DFT results

When a Te<sub>Se</sub> center (site 1 of 3) in La<sub>8</sub>As<sub>3</sub>Se<sub>5</sub> (#166) (substitution level 1/10) is calculated with hybrid DFT (HSE06), the density of states within about 0.4 eV of the Fermi energy is 0.381 states/eV per atom. We ran DFT-LDA on UN (Fm-3m) and found that its density of states within about 0.4 eV of the Fermi energy is 1.923 states/eV per atom, its spin polarization near E<sub>F</sub> is 39.15 %, its shear modulus (VRH average) is 66.50 GPa, its polycrystalline Young's modulus (Hill) is 183.5 GPa, its C<sub>11</sub> is 473.1 GPa and its C<sub>12</sub> is 145.7 GPa. Measurements on UN (Fm-3m) find a shear modulus of 109 GPa (polycrystal, ultrasonic pulse-echo) and a Young's modulus of 265 GPa. When W<sub>4</sub>Mo<sub>3</sub> intermetallic (#12) is calculated with hybrid DFT (HSE06), the density of states within about 0.4 eV of the Fermi energy is 0.388 states/eV per atom. When MgLa<sub>2</sub>Y intermetallic (#12) is calculated with HISS, the density of states within about 0.4 eV of the Fermi energy is 1.026 states/eV per atom. When a Va<sub>Al</sub> (q = 0) center in LaNi<sub>2</sub>Al<sub>3</sub> intermetallic (#191) (36 atoms per supercell) is calculated with hybrid DFT (HSE06), the density of states within about 0.4 eV of the Fermi energy is 0.488 states/eV per atom. We ran WC on ordered SrAs<sub>1.5</sub>P<sub>1.5</sub> (#8) and found that its density of states within about 0.4 eV of the Fermi energy is 0.103 states/eV per atom. When a Pb<sub>Ta</sub> center (site 2 of 2) in 6R-tantalum disulfide (substitution level 1/8) is calculated with DFT (r2SCAN), the density of states within about 0.4 eV of the Fermi energy is 0.402 states/eV per atom. When a N<sub>S</sub> center in Cu<sub>3</sub>AsS<sub>4</sub> (#215) (substitution level 1/16) is calculated with hybrid DFT (HSE06), the density of states within about 0.4 eV of the Fermi energy is 0.244 states/eV per atom.